First-principles data

Q: What does r²SCAN+rVV10 give for BiAuO5S (P21/c)?
A: The theoretical direct band gap is 2.34 eV.

Task: estimate the r²SCAN+rVV10 result for In3Co3P4 (Pmn21) (remark: the magnetic order is undecided).
Answer: max. atomic moment 0.26 μB, saturation magnetic polarisation Js 0.01 T, magnitude of the spin polarisation of the Fermi-level density of states 10 % and energy by which FM order is favored over the best competing order 0.0 meV per magnetic atom

In the lab, Cu2O5S (monoclinic dolerophanite, C2/m) shows an ordered moment of 0.86 μB (for Cu, 1.5 K, neutron powder diffraction). In the lab, CuS0.5O2.5 (alloy, C2/m) shows a saturation moment per atom of 0.0575 μB (along b, 1.5 K, neutron diffraction).
Q: What does DFT-HSE06 give for Cu2O5S (C2/c)?
A: The max. atomic moment is 0.75 μB, the saturation magnetic polarisation Js is 0.00 T and the energy by which FM order is favored over the best competing order is -6 meV per magnetic atom.

Q: What does DFT-r2SCAN give for Hf2ZrWN6 (Pmm2)?
A: The atomic volume is 11.0 Å^3/atom.

Q: What does DFT-PBEsol give for Mn3Ti3C (Fd-3m) (remark: the magnetic order is undecided)?
A: The max. atomic moment is 0.55 μB, the saturation magnetic polarisation Js is 0.09 T, the magnitude of the spin polarisation of the Fermi-level density of states is 10 % and the energy by which FM order is favored over the best competing order is 2 meV per magnetic atom.

Task: estimate the DFT-r2SCAN result for MnTi6Ge (P21/m).
Answer: magnetic moment per atom 0.00 μB/atom

Q: What does HSE06 fit to orders, Monte Carlo give for VCrO4 (P41) (couplings: orders-hse06, transition: Curie, tesla: 5)?
A: The TC from Jij fitted to HSE06 energies of spin configurations is 17 K.

Q: What does DFT-PBEsol give for W2ZrB6 (R-3m)?
A: The density is 10.32 g cm⁻³, the decomposition energy ΔEd (compound minus competing phases) is 21 meV/atom and the Fermi-level density of states is 0.26 per eV per atom.

Q: What does DFT-r2SCAN give for InFeO3 (R3m)?
A: The density is 6.18 g cm⁻³, the decomposition energy ΔEd (compound minus competing phases) is 24 meV/atom and the energy of cohesion is 4.86 eV per atom.

Q: What does r²SCAN+U give for W2NbCr4O14 (P42nm)?
A: The magnetic moment per atom is 0.00 μB/atom.

Task: estimate the DFT-r2SCAN result for Ir2TiO6 (Pnnm).
Answer: atomic volume 10.6 Å^3/atom

Q: What does r²SCAN+rVV10 give for Sn3Sb2Te6 (R-3m)?
A: The E_f is -0.22 eV per atom.